tin zinc sulfide SnZnS2 (space group Pm, No. 6) by DFT (LDA) => V/N 22.4 Å3/atom
goethite (HFeO2) (space group Pnma), +0.5% uniaxial strain along [100] by DFT-PBE => V/N 8.8 Å3/atom; vs measured: unstrained HFeO2 (Pnma): volume = 8.55 Å³/atom (298 K, diffraction)
Cu3PTe4 (space group I-42m, No. 121), +1% biaxial strain parallel to (100) by MACE-MPA-0 (machine-learned potential) => V/N 26.5 Å3/atom
PbZnSeTe (space group Fmmm, No. 69), at a pressure of 4 GPa by DFT-PBEsol => V/N 23.2 Å3/atom